DFT results

We ran TPSS on MgCaSi in F4̄3m and found that its volume per atom is 25.5 Å³/atom. In the lab, MgCaSi (Pnma) shows a volume of 22.68 Å³/atom (100 K, diffraction). We ran HSE06 on PbSn₃Ca₂Te₆ in C2 and found that its volume per atom is 32.9 Å³/atom. We ran HSE06 on CuK₅SbAs in R3m and found that its volume per atom is 33.9 Å³/atom. We ran HSE06 on CuAlTe2 in I-42d (-2.4% biaxial strain in the (001) plane, other dimensions held) and found that its average nearest-neighbor distance is 2.567 Å, its min. Al–1NN distance is 2.598 Å and its first-shell Al bond distance (max.) is 2.598 Å. When A15 AuV₃ is calculated with WC, the DOS near EF (about ±0.4 eV) is 1.450 states/eV per atom. When ordered MoSn₁.₅Si₀.₅ in Fmm2 is calculated with r2SCAN, the wavenumber of the lowest-lying optical phonon at the Brillouin zone centre (negative if imaginary) is 109.6 cm⁻¹. When Au2ZnIn2Se4S in Cm is calculated with PBEsol+D3(BJ), the calculated VBM–CBM gap is 0.00 eV. We ran HSE06 on Nb₂AlB₆ in P6/mmm and found that its formation energy from the elements is -0.53 eV/atom.